Computed values

When V<sub>2</sub>SnBaO<sub>8</sub> (P-3m1) is calculated with PET-OMat-S (machine-learned potential), the V/N is 17 Å³/atom. When Cs2NaIrCl6 (Fm-3m) (-0.8% uniaxial strain along [110]) is calculated with PET-OMAD-S (machine-learned potential), the V/N is 26 Å³/atom. We ran PET-OMat-S (machine-learned potential) on ordered LaZnAs<sub>0.5</sub>P<sub>0.5</sub> (C2/m) and found that its V/N is 22 Å³/atom. We ran HSE06 on Sc<sub>2</sub>SiTe (R-3m) and found that its V/N is 23 Å³/atom. When ZrPdSn (F-43m) is calculated with MS1, the V/N is 21 Å³/atom. In the lab, it shows a volume of 21.05 Å³/atom (diffraction). We ran r2SCAN on ordered Cd<sub>0.2</sub>Hg<sub>0.8</sub>S<sub>0.8</sub>Se<sub>0.2</sub> (R3m) and found that its V/N is 27 Å³/atom. We ran r2SCAN on SiC (P-6m2) and found that its V/N is 9 Å³/atom. In the lab, SiC (24-layer polytype, R3m) shows a volume of 10.37 Å³/atom (diffraction). When Zn<sub>2</sub>RuY<sub>3</sub> (P4/mmm) is calculated with PBEsol, the V/N is 21 Å³/atom.